Computed values

formula  space group  system  functional  remark  result  experimental value
tetragonal Ni3Pt3Sn2  P-4m2, No. 115  uniaxial ε_[110] = -2.4%, ε_⊥ = 0  PET-MAD-S 1.6 (machine-learned potential)  -  strain energy per atom 8.357 meV atom⁻¹; σ (uniaxial, tension positive) -8.009 GPa  -
monoclinic Ag3PtSn4  P2/m, No. 10  -  PET-OMAD-S (machine-learned potential)  -  formation energy from the elements -0.14 eV/atom  -
CuZnSn4O10  Amm2  -  r²SCAN  -  total magnetic moment per atom 0.06 Bohr magnetons per atom  -
Mn4Hg3Pd  Im-3m  -  AM05  -  largest single-site spin moment (m_max) 3.546 μ_B  -
tetragonal MoN2Ti  P4/mmm, No. 123  -  PET-OMat-S (machine-learned potential)  -  volume per atom 9.9 Å^3/atom  -
NiRu  R-3m  -  PBEsol  -  DOS near E_F (about ±0.2 eV) 1.353 states/eV per atom; average v_F 3.619 10⁵ m/s  -
hexagonal Cd4Ga2O7  P63/mmc, No. 194  constrained to the Cu4Ga2O7 lattice  PBEsol  -  theoretical band-gap energy 0.00 eV  -
orthorhombic Co3In6Nd  Pmmn, No. 59  -  PBE  -  formation energy from the elements -0.14 eV/atom  -
V2Mo2Ge3Si5  Amm2  on the lattice of Nb2Mo2Ge3Si5  optB88-vdW  -  DOS near E_F (about ±0.4 eV) 0.413 states/eV per atom  -
BaSr2P2O8  R-3m  +4.5% biaxial strain in the (0001) plane, other dimensions held  SevenNet-l3i5+D3(BJ) (machine-learned potential)  -  strain energy per atom 29.05 meV atom⁻¹; ⟨σ_∥⟩ (tension positive) 6.803 GPa  -
monoclinic Ag5Cu2In3  Pm, No. 6  (001) in-plane biaxial strain of +3%  PBE  -  a-axis lattice constant 6.851 Å; lattice parameter b 3.226 Å; unit cell dimension c 9.113 Å; mass density 8.504 g/cm3; average nearest-neighbor distance ⟨d_NN⟩ 2.742 Å; shortest center-to-vertex distance in the Ag coordination polyhedron 2.678 Å  -
rhombohedral AlInN4Sc2  R3m, No. 160  -  PET-MAD-S 1.6 (machine-learned potential)  -  lowest ω_opt(Γ) (< 0 if imaginary) 120.7 cm-1  -
tetragonal CdMgO4Zn2  P4mm, No. 99  -  PBEsol  -  theoretical direct gap E_g,dir 2.023 eV  -
monoclinic C2Ge2PbSi3  Cm, No. 8  (001) in-plane biaxial strain of +0.5%  RPBE  -  theoretical band-gap energy 0.00 eV  -
Mg3Co3MnO8  R-3m  -  PBE+U  -  total magnetic moment per atom 0.40 Bohr magnetons per atom  -
TaWCN  Pmm2  +3% uniaxial strain along [001]  PBE  -  DOS near E_F (about ±0.2 eV) 0.097 states/eV per atom; strain energy per atom 16.31 meV atom⁻¹; σ (uniaxial, tension positive) 16.04 GPa  -
anatase HfO2  I41/amd, No. 141  shear strain of +2.4% between the [110] and [001] directions  HSE06@PBE  -  theoretical band-gap energy 6.30 eV  unstrained HfO2 (phase not stated): band gap 5.68 eV (approximate value)
orthorhombic Al2N4ScY  Pmm2, No. 25  (001) in-plane biaxial strain of -3%  PW91  doubtful  electron band mass 0.34 m₀  -
orthorhombic HfN4Ti2Zr  Pmmm, No. 47  (010) in-plane biaxial strain of +0.8%  MACE-MPA-0 (machine-learned potential)  -  volume per atom 11.1 Å^3/atom  -
monoclinic Co3HfSi4  Pm, No. 6  -  MACE-MPA-0 (machine-learned potential)  -  polycrystalline shear modulus in the Voigt-Reuss-Hill approximation 60.98 GPa; Hill-averaged Young's modulus 163.7 GPa; Poisson's ratio from the Hill-averaged bulk and shear moduli 0.343; v_L (polycrystal) 5.714 km s⁻¹; polycrystalline transverse sound velocity 2.796 km s⁻¹; Debye temperature from elastic constants 403.5 K  -
HfV2TiSi4  Pmm2  at 10 GPa  LDA  -  volume per atom 13.0 Å^3/atom  -
γ-Ni  -  -  PBE  -  volume per atom 10.9 Å^3/atom  volume 10.94 Å³/atom (diffraction)
RhCo3Ni4Al8  P4/mmm  +2.4% uniaxial strain along [001], other dimensions held  LDA  -  DOS near E_F (about ±0.4 eV) 0.505 states/eV per atom; strain energy per atom 4.441 meV atom⁻¹; σ (uniaxial, tension positive) 5.151 GPa  -
monoclinic Ge2MgO6Zn  Cm, No. 8  -  rSCAN  doubtful  reciprocal of the direction-averaged inverse hole effective mass 4.470 m₀  -